Simulation summary

compound  symmetry  system  method  remark  result  lab value
Ag2S3  R-3m, rhombohedral  at a pressure of 5 GPa  HISS  -  calculated band gap 0.00 eV  -
HfSn4S4Se6  P3m1, trigonal  +2% biaxial strain parallel to (0001)  HSE06+D3(BJ)  -  calculated smallest direct gap 1.738 eV; median energy of the optical transitions 5.341 eV  -
CuAl2AsSe2  I-4m2, tetragonal  -  MS-B86bl  -  mean electron mass 0.18 electron masses  -
La4AsTe3  R-3m, rhombohedral  -  PET-OMat-S (machine-learned potential)  -  elastic constant C44 45.30 GPa; Poisson's ratio (Hill average) 0.299; longitudinal speed of sound in a polycrystal 3.748 km/s; transverse speed of sound in a polycrystal 2.008 km/s; elastic Debye temperature 208.3 K  -
TiNbBi  P4/nmm, tetragonal  -  r2SCAN+SOC  -  density of states within about 0.2 eV of the Fermi level 0.491 states/eV per atom  -
LiTaS3  Pnma, orthorhombic  +1% biaxial strain parallel to (010)  DFT-PBEsol  -  hole mass (harmonic mean over directions) 0.897 m_e; energy relative to the unstrained cell 1.253 meV/atom; mean in-plane stress, positive in tension 1.140 GPa  -
Ta5W4Co  P4/mmm, tetragonal  -  N12  -  density of states within about 0.2 eV of the Fermi level 0.681 states/eV per atom  -
tetragonal TiRh  -  [100], [001] shear strain component = +1.5%  DFT-HSE06  -  density of states within about 0.2 eV of the Fermi level 0.747 states/eV per atom  -
BaPd2S4  P21/m  -  DFT-PBEsol  -  volume 21.5 Å³ per atom  -
MoNb2WSe8  Pmm2, orthorhombic  -  OFR2  doubtful: it includes the strain energy of another functional's geometry  energy of formation -0.80 eV per atom  -
YRu2GeP  I4mm, tetragonal  -  OFR2  -  density of states within about 0.2 eV of the Fermi level 0.347 states/eV per atom  -
Sc2Rh4ZnGe  R-3m, rhombohedral  -  DFT-r2SCAN  -  energy of formation -0.93 eV per atom  -
PdPbS4  P2/m, monoclinic  at the lattice parameters of PdSnS4  rev-vdW-DF2  -  density of states within about 0.2 eV of the Fermi level 0.149 states/eV per atom  -
In6TeSe2S3  P3m1, trigonal  uniaxial strain ∥ [11-20]: -2%  HSE06+D3  -  calculated band gap 0.61 eV  -
SrCu2O2  I41/amd, tetragonal  -  optB88-vdW  -  calculated band gap 1.96 eV  band gap 3.2 eV (p-type)
BeCd3S4  I-42m, tetragonal  -  DFT-r2SCAN  -  volume 22.1 Å³ per atom  -
V2PtPdGa2  P-6m2, hexagonal  -  DFT-PBEsol  not the ground state; doubtful  calculated band gap 0.00 eV  -
C4Si  R3m, rhombohedral  uniaxial strain ∥ [0001]: -2.4%  GFN1-xTB (tight binding)  -  mean electron mass 0.73 electron masses  -
Cu3Au-type PtNi3  -  FM  DFT-PBEsol  -  density of states within about 0.4 eV of the Fermi level 1.472 states/eV per atom; spin polarisation near the Fermi level -54.52 %; largest spin moment on one atom 0.747 μB  -
SrCo4P3  P4/mmm, tetragonal  -  rSCAN  -  density of states within about 0.2 eV of the Fermi level 0.415 states/eV per atom  -
Al7As4Sb3  R3  -  PBEsol0  -  calculated smallest direct gap 2.959 eV  -
CuMoO4  C2/c, monoclinic  -  DFT-r2SCAN  -  volume 11.6 Å³ per atom  CuMoO4 (P-1): volume 11.13 Å³/atom (diffraction)
UPt4B  P6/mmm  +1% biaxial strain in the (11-20) plane  PBEsol+SOC  -  density of states within about 0.4 eV of the Fermi level 1.216 states/eV per atom; largest spin moment on one atom 1.760 μB; largest orbital moment on one atom, in size 3.074 μB  -
BaSrIrZn6  P3m1  -  BEEF-vdW  -  density of states within about 0.2 eV of the Fermi level 0.477 states/eV per atom  -